Simulation summary

Crystal; Symmetry; Case; Functional; Remark; Result; measured
gamma′-trinickel aluminide; Pm3̄m; (001) plane strained biaxially by +2%; AM05; -; "density of states within about 0.2 eV of the Fermi level 0.971 states/eV per atom; mean Fermi velocity 2.285 10⁵ m/s; spin polarisation near the Fermi level -35.95 %; largest spin moment on one atom 0.239 μB"; unstrained Ni3Al (cubic Cu3Au type (L1_2), Pm-3m): ordered moment = 0.075 μB (for Ni, magnetisation)
sulphur trioxide; Ama2; -; r2SCAN+D3(BJ); doubtful; hole mass (harmonic mean over directions) 3.072 m_e; -
ScSeY; P4/nmm; -; r²SCAN; -; formation energy -1.20 eV per atom; -
Hg₃PbSSe₃; P3m1; (0001) plane strained biaxially by -3%; vdW-DF3-opt2; -; "energy relative to the unstrained cell 11.19 meV/atom; mean in-plane stress, positive in tension -1.952 GPa"; -
rock-salt cadmium telluride; -; (111) plane strained biaxially by +1.5%; vdW-DF3-opt2; -; volume 28.1 Å³ per atom; unstrained CdTe (F-43m): volume = 34.01 Å³/atom (diffraction)
BiCaSbZn; I4/mmm; (100) plane strained biaxially by +0.5%; HSE; -; "density of states within about 0.2 eV of the Fermi level 0.118 states/eV per atom; energy relative to the unstrained cell 0.294 meV/atom; mean in-plane stress, positive in tension 0.326 GPa"; -
TaIr3Al2; P4/mmm; -; GGA-PBEsol; -; volume 14.1 Å³ per atom; -
Ge₂O₆SnZr; P4/mmm; -; evGW0@r2SCAN; -; "theoretical smallest direct gap 2.156 eV; median energy of the optical transitions 5.076 eV"; -
GaMg₂Pt₂; Immm; -; rSCAN; doubtful: it includes the strain energy of another functional's geometry; formation energy -0.84 eV per atom; -
AsIn₄NP₂; P3m1; -; PET-MAD-S 1.6 (machine-learned potential); -; bulk modulus 71 GPa; -
AlN₃W; Pmc2₁; -; RS-DDH; -; theoretical band gap 2.11 eV; -
In₂Zr₃; R3̄m; -; r2SCAN-L; doubtful: it includes the strain energy of another functional's geometry; formation energy -0.23 eV per atom; -
As₄B₃In; Cm; -; r²SCAN; -; density of states within about 0.2 eV of the Fermi level 0.205 states/eV per atom; -
CdSnO3; R-3c; -; GGA-PBEsol; -; "elastic constant C13 111.0 GPa; elastic constant C33 213.3 GPa; elastic constant C44 64.47 GPa; median energy of the optical transitions 7.247 eV; Poisson's ratio (Hill average) 0.323; longitudinal speed of sound in a polycrystal 5.914 km/s"; CdSnO3 (perovskite structure, Pnma): longitudinal speed of sound = 6.33 km/s (polycrystal)
AgCuSe₄Y₂; Pm; (001) plane strained biaxially by -1.2%; r²SCAN; -; "lattice constant a 6.520 Å; lattice constant b 4.100 Å; lattice constant c 7.283 Å; density 5.673 g/cm³; mean distance to the nearest neighbour 2.561 Å; shortest distance from Ag to its first shell of neighbours 2.560 Å"; -
CaGaInMg₅; C2/c; -; r²SCAN; doubtful: the k-mesh, or the interpolation on it, may be too coarse; mean distance from the In site to its 9 nearest neighbours 3.020 Å; -